formula & symmetry & system & lab value & method & result \\
\hline
LiSiBO$_4$ & I$\bar{4}$ & - & - & r²SCAN & net spin moment 0.00 μB/atom \\
lithium nitrate & R$\bar{3}$c & - & - & diffusion Monte Carlo on cohesion (with LDA's fixed nodes) & DMC atomization energy per atom 3.79 eV atom⁻¹ \\
Fe$_8$Al(1 0 0) surface & I4/mmm & - & - & r²SCAN & surface energy per unit area 2.26 J/m2 \\
NiAs-type baria & P6$_3$/mmc & - & BaO (Fm-3m): cohesive energy 5.09 eV per atom & diffusion Monte Carlo on cohesion (with LDA's fixed nodes) & DMC atomization energy per atom 5.05 eV atom⁻¹ \\
Ba$_2$Ca$_2$Sb$_2$O & I4/mmm & - & - & diffusion Monte Carlo on cohesion (with LDA's fixed nodes, against r2SCAN+rVV10) & change in cohesive energy on going from DFT to diffusion QMC -0.39 eV atom⁻¹ \\
tetragonal calcium wolframate & - & - & - & r²SCAN & Debye velocity v$_D$ 2.77 km/s; highest acoustic velocity v$_{max}$ over all propagation directions 5.27 km/s; speed of the slowest acoustic mode in its slowest direction 1.97 km/s; Z$_{ac}$ (polycrystalline) 28.8 MRayl; κ$_{min}$ (Cahill, 300 K) 0.89 W/(m·K) \\
cobalt monoboride(2 1 0) surface & Pnma & no spin & - & r²SCAN & surface energy per unit area 2.43 J/m2 \\
alpha-gallium sesquioxide & R$\bar{3}$c & - & Ga2O3 (C2/m): volume 10.44 Å³/atom (273 K, diffraction) & r²SCAN & volume per atom 9.6 A^3/atom \\
chalcopyrite silver selenogallate & - & - & - & the RPA on a reaction (on r2SCAN's orbitals) & ΔE (RPA) for Se(s) loss 0.80 eV per Se atom \\
calcium monoaluminate & P2$_1$ & - & CaAl2O4 (phase not stated): density 2.981 g/cm³ (298 K, monoclinic) & derived from the RPA on the volume (on r2SCAN's orbitals) & ρ$_{RPA}$ 2.916 g/cc \\
Sc4GeN3 & P63/mmc & (10-11) surface & - & r2SCAN+rVV10 & surface energy per unit area 1.92 J/m2 \\
HfCuSi$_2$ & P4/nmm & - & - & r²SCAN & B$_0$ 143 GPa \\
MnFe$_3$O$_5$ & Cmcm & - & - & r2SCAN+U & volume per atom 10.2 A^3/atom \\
KAg2FeV2O8 & P-3 & - & - & r2SCAN+U & B$_0$ 91 GPa \\
Cs$_2$SiO$_2$S & C2/m & - & - & HSE06 & calculated minimum direct band gap 4.76 eV \\
AsSe$_2$ & C2 & - & - & r²SCAN & shear modulus G 6 GPa; Young's modulus (Y) 16 GPa \\